DFT-LDA gives Ni₃PtSi₄ (No. 6) (biaxially strained by -0.5% in the (001) plane) a calculated bandgap of 0.00 eV.
HSE06@PBE predicts that a sheet of BiSb3Se3Te3 (+3% uniaxial strain in its plane, at right angles to a shortest lattice vector, other dimensions held) has a calculated bandgap of 1.05 eV.
DFT (PBEsol) predicts that PbCaTi2O6 (P4/mmm) has a calculated bandgap of 1.92 eV.
DFT (PBEsol) predicts that AgAu2N (P4/mmm) (+0.5% biaxial strain in the (001) plane) has a calculated bandgap of 0.00 eV.
DFT (PBEsol) predicts that AuGaLiPt (No. 216) has a calculated bandgap of 0.00 eV.
HSE06 hybrid DFT gives a nanosheet of GeP a calculated bandgap of 2.47 eV.
Measurements on unstrained O2Si (quartz, P3121) find a band gap of 9.0 eV (approximate). PW91 predicts that orthorhombic tridymite (O₂Si) (No. 20) (biaxially strained by -2% in the (001) plane) has a calculated bandgap of 5.73 eV.
HSE06 hybrid DFT gives CdS₂Zn (No. 115) (+2% uniaxial deformation along [110]) a calculated bandgap of 2.32 eV.
rev-vdW-DF2 predicts that MgPbSSe (No. 187) has a calculated bandgap of 1.04 eV.
In the lab, Cr2NiO4 (Fd-3m) shows an optical gap of 1.8 eV (spinel, ceramic, 298 K, UV-Vis absorption). BLYP predicts that Cr₂NiO₄ (No. 227) has a calculated bandgap of 0.00 eV.
Measurements on unstrained Br2ClCsPb (alloy, Pnma) find a band gap of 2.59 eV. GW (G₀W₀@PBE) gives Br₂ClCsPb (No. 123) (ε_biax = +2% in the (110) plane, all other strains zero) a calculated bandgap of 2.53 eV.
DFT (PBE) gives Cd₅STe₄ (No. 160) a calculated bandgap of 0.27 eV.